Simulation summary

crystal  symmetry  system  functional  remark  result  experimental value
Ti3SnO  Cmcm  -  r2SCAN  -  magnetic moment 0.00 μ_B/atom  -
scheelite-type calcium selenate  -  -  r2SCAN+rVV10  -  atomic volume 12.2 Å^3/atom  -
Li5Zr3S8  R-3m  -  r2SCAN, harmonic  -  lowest Γ-point optical phonon frequency (r2SCAN, negative if imaginary) 85 cm-1; highest Γ-point phonon frequency without LO-TO splitting (r2SCAN) 356 cm-1; min. cell-doubling phonon freq. (r2SCAN, imaginary as negative) 53 cm-1; most negative vibrational frequency with the r2SCAN meta-GGA (0 if all frequencies are real) 0 cm-1; maximum phonon frequency (r2SCAN) 376 cm-1; average phonon frequency (r2SCAN) 216 cm-1  -
CaGeTe2  Pm  -  r2SCAN  -  magnetic moment 0.00 μ_B/atom  -
CuAl2-type Ta2Ni  -  (101) slab, treated as non-magnetic  r2SCAN  -  surface formation energy 3.00 J m-2  -
PdCrTiO6  P4_2nm  -  r2SCAN+U  -  calculated smallest valence-to-conduction band separation at the same k-point 0.22 eV  -
MnCrF5  C2/c  -  r2SCAN+U  the magnetic order is undecided  magnetic moment 1.14 μ_B/atom  -
magnesium germanium arsenide  I-42d  -  r2SCAN  -  magnetic moment 0.00 μ_B/atom  -
HoNiAl  P-62m  (11-21) surface, no spin  r2SCAN  -  surface formation energy 1.44 J m-2  -
KGaTe2  I-42d  -  r2SCAN+rVV10  -  calculated E_gap 1.76 eV  -
SrFe2OSe2  Pmmn  -  r2SCAN  -  formation energy from the elements -1.38 eV atom⁻¹  -
Co3Al2Ge2  Immm  (011) slab  r2SCAN  -  E_vac − EF 4.50 eV  -
V4Mn3Os  Pmmm  treated as non-magnetic  r2SCAN  -  atomic volume 12.2 Å^3/atom  -
Rb2K4Co2O5  P4_2/mnm  -  r2SCAN+rVV10  -  formation energy from the elements -1.37 eV atom⁻¹  -
Rh7In  Fm-3m  -  r2SCAN  -  formation energy from the elements -0.10 eV atom⁻¹  -
ordered Cs0.5Li0.5Cl  P4/nmm  -  r2SCAN  -  modulus of rigidity (G) 8 GPa; Young's modulus (Y) 22 GPa  -
TaOs3  Pm-3m  (221) surface  r2SCAN  -  E_vac − EF 4.65 eV  -
NaBaBS3  C2/m  (001) slab  r2SCAN+rVV10  -  surface formation energy 0.48 J m-2  -
calcium selenite  P2_1  -  r2SCAN  -  bulk modulus B 23 GPa  -
Ni2SiP  Pmc2_1  -  r2SCAN  -  mass density 6.11 g/cm³; formation energy with respect to competing phases 55 meV/atom; cohesive energy Ec 4.75 eV atom⁻¹; DOS at EF 0.47 per eV per atom  -
D0a Cu3Al  -  (121) slab  r2SCAN  -  surface formation energy 1.62 J m-2  -
chalcopyrite silver gallium sulfide  -  -  HSE06+D3  -  atomic volume 20.9 Å^3/atom  volume 21.15 Å³/atom (diffraction)
arsenic trichloride  P2_12_12_1  (102) slab  r2SCAN+rVV10  -  surface formation energy 0.13 J m-2  -
SrGe3  I4/mmm  -  r2SCAN  -  modulus of rigidity (G) 36 GPa; Young's modulus (Y) 87 GPa  -